{"formula": "FeB4", "sg": "Pnnm", "case": "+3% biaxial strain in the (001) plane", "xc": "M11-L", "calculated band gap [eV]": 0.00, "experiment": "unstrained FeB4 (Pnnm): band gap = 0 eV (a metal, no gap)"}